Computed values

Formula & Space group & System & observed & Method & Remark & Calculated bandgap [eV] \\
\hline
rock-salt SnAs (001) & - & 11.4 Å film & - & PBEsol & - & 0.00 \\
TiSO & Cmmm & - & - & r2SCAN & - & 0.00 \\
BN & F-43m & (110) surface, 9.0 Å film & bulk BN (cubic, F-43m): band gap = 6.5 eV (300 K) & PBEsol & - & 2.21 \\
ordered Li$_2$Si$_{0.5}$Ge$_{0.5}$O$_3$ & Cm & - & - & HSE06@PBE & - & 6.09 \\
HfTiNbN3 & Imm2 & (010) surface, 8.7 Å film & - & r2SCAN & - & 0.00 \\
AgP2VSe6 & C2 & sheet, 2 layers & - & HSE03 & doubtful: the cells may differ in a second way, such as a distortion that only some of them made, so their differences needn't come from the stated change & 1.38 \\
Li$_9$PN$_2$ & R$\bar{3}$m & - & - & optB88-vdW & - & 1.18 \\
α-Fe (001) & - & 7.0 Å film & bulk Fe (Im-3m): band gap = 0 eV (a metal, no gap) & PBEsol & - & 0.00 \\
alpha-LiGaO$_2$ (11$\bar{2}$0) & - & 5.8 Å film & bulk LiGaO2 (Pna21): band gap = 5.2 eV & HSE06@PBE & - & 4.18 \\
monoclinic HfO$_2$ (001) & - & 5.2 Å film & bulk HfO2 (monoclinic, P21/c): band gap = 6.0 eV (approximate) & HSE06@PBE & - & 6.03 \\
cotunnite-type CaH2 & Pnma & - & - & HSE06@PBE & - & 4.14 \\
Fe$_5$Co$_2$Ni$_3$ (110) & P2/m & 4.3 Å film & - & PBEsol & - & 0.00 \\
NaMnP (100) & P4/nmm & 5.6 Å film & - & LDA & - & 0.00 \\
YGaO$_3$ & R$\bar{3}$c & - & - & PBE & - & 3.71 \\
ZrSnS$_2$Se$_2$ & Pm & - & - & HSE06 & - & 0.26 \\
Cs$_2$SnI$_6$ double perovskite (111) & - & 7.0 Å film & - & LDA & - & 0.31 \\
α-MoTe$_2$ & - & isolated sheet, 2 layers & MoTe2 (P63/mmc): optical gap = 1.1 eV (nanostructure, 1 layer, absorption spectrum) & LDA (VWN) & - & 1.02 \\
W$_2$Ta (10$\bar{1}$0) & P$\bar{3}$m1 & 7.9 Å film & - & PBE & - & 0.00 \\
HfGeSiN$_4$ & Cc & - & - & HSE06@PBE & - & 2.77 \\
WS$_2$ & P6$_3$/mmc & isolated sheet, 1 layer & WS2 (P63/mmc): band gap = 1.82 eV (film, 2 layers) & HSE06 & - & 2.41 \\
Li$_3$AuS$_2$ (010) & Ibam & 11.2 Å film & - & GLLB-SC & - & 4.50 \\
PtNi$_3$Al$_4$ (100) & Cmmm & 8.7 Å film & - & PBEsol & - & 0.00 \\
ordered Na$_5$InSe$_{1.5}$S$_{2.5}$ & P1 & - & - & HSE06@PBE & - & 2.72 \\
PdNiGeSi & Pmn2$_1$ & - & - & WC & - & 0.00 \\